TlICl4 (Cccm) by r2SCAN meta-GGA -> E_form -0.63 eV/atom
CuAgLi2O2 (Fmmm, orthorhombic) by r2SCAN meta-GGA -> E_form -1.22 eV/atom
VCr4FeS8 (P2/m, monoclinic) by r2SCAN meta-GGA -> E_form -1.02 eV/atom
2H-NbLiS2 (P63/mmc, hexagonal) by r2SCAN meta-GGA -> E_form -1.51 eV/atom
Ni5Ca (P63mc, hexagonal) by r2SCAN meta-GGA -> E_form 0.08 eV/atom
RhLiO2 (Cmc21, orthorhombic), spin-paired calculation by r²SCAN+U+rVV10 -> E_form -1.46 eV/atom
FeO2H (Cmc21, orthorhombic) by r²SCAN+U+rVV10 -> E_form -1.44 eV/atom; vs experiment: FeO2H (phase not stated): formation enthalpy -545.59 kJ/mol (298 K)
Au2Pd5Mn (P4/mmm, tetragonal) by r2SCAN meta-GGA -> E_form -0.23 eV/atom
MnVB4 (P6/mmm, hexagonal) by r2SCAN meta-GGA -> E_form -0.51 eV/atom
ThTi2N4 (R-3m) by r2SCAN meta-GGA -> E_form -1.68 eV/atom
FeO2 (R3, rhombohedral) by r2SCAN meta-GGA -> E_form -1.33 eV/atom
NbPbS3 (Pc, monoclinic) by DFT (PBEsol) -> E_form -0.87 eV/atom
LiGeN2 (Pna21, orthorhombic) by r2SCAN meta-GGA -> E_form -0.08 eV/atom
Al2NiMg (Cmcm, orthorhombic) by r2SCAN meta-GGA -> E_form -0.37 eV/atom
CoF4 (Cccm, orthorhombic) by r²SCAN+U -> E_form -1.67 eV/atom
SrSi2 (Cmmm, orthorhombic) by r2SCAN meta-GGA -> E_form -0.38 eV/atom; vs experiment: SrSi2 (I41/amd): formation enthalpy -120.9 kJ/mol (298 K, Knudsen effusion mass spectrometry and weight loss)